Computed values

r2SCAN+D3(BJ) predicts that Sn2S3Se in C2/m has a cell parameter a of 16.14 Å, a b-axis lattice constant of 3.704 Å, a c-axis lattice parameter of 12.43 Å, a ρ of 4.728 g cm⁻³, a mean nearest-neighbour distance of 2.581 Å and an interaxial angle β in the conventional cell of 128.7 °.

r2SCAN meta-GGA predicts that TiNbGe2Si2 in C2 (-0.8% strain applied along the [010] axis) has a cell parameter a of 4.902 Å, a b-axis lattice constant of 8.446 Å, a c-axis lattice parameter of 4.999 Å, a ρ of 6.295 g cm⁻³, a mean nearest-neighbour distance of 2.583 Å and a minimum first-shell coordination distance d_min of Ti of 2.608 Å.

r2SCAN meta-GGA predicts that B19 TiAu in Pmma (+1.5% strain applied along the [010] axis) has a cell parameter a of 4.592 Å, a b-axis lattice constant of 3.028 Å, a c-axis lattice parameter of 4.888 Å, a ρ of 11.96 g cm⁻³, a mean nearest-neighbour distance of 2.833 Å and a minimum first-shell coordination distance d_min of Au of 2.833 Å. In experiments on TiAu (Pmma), a = 4.6, b = 2.93, c = 4.85 Å (powder, X-ray diffraction, on the paper's own axes).

r2SCAN meta-GGA predicts that RuAl2 in Fddd has a cell parameter a of 4.706 Å, a b-axis lattice constant of 7.979 Å, a c-axis lattice parameter of 8.783 Å, a ρ of 6.244 g cm⁻³, a mean nearest-neighbour distance of 2.570 Å and a shortest Ru–X distance (X any atom) of 2.570 Å. As measured, it has a = 4.715 Å (on the paper's own axes) and a density of 6.206 g/cm³ (X-ray).